## CdI2-type MgI2 (P-3m1)
r²SCAN+rVV10 shifted to the HSE06 gap results
E_onset (direct absorption, α = 1/μm): 4.81 eV
theoretical excess of the optical onset over the energy gap: 0.36 eV
E_onset (direct absorption, α = 10/μm): 5.14 eV
α_dir(589 nm): 0.00 per μm
photovoltaic efficiency limit of a 0.5 μm film from direct optical transitions: 0.0 %

## triclinic Li₄CrVTe₂O₁₂ (No. 1)
DFT (r2SCAN) results
modulus of the vanadium nuclear quadrupole coupling e²Qq/h: 3.54 MHz
highest NQR transition frequency for V: 0.754 MHz

## orthorhombic CaPtGe (No. 44)
DFT (r2SCAN) results
atomic volume: 19.8 Å³ per atom
experiment: CaPtGe (Pnma): volume 19.59 Å³/atom (diffraction)

## trigonal Na₂CoAuH₆ (No. 164)
DFT (r2SCAN) results
energy separation between the two highest valence bands: 0.00 eV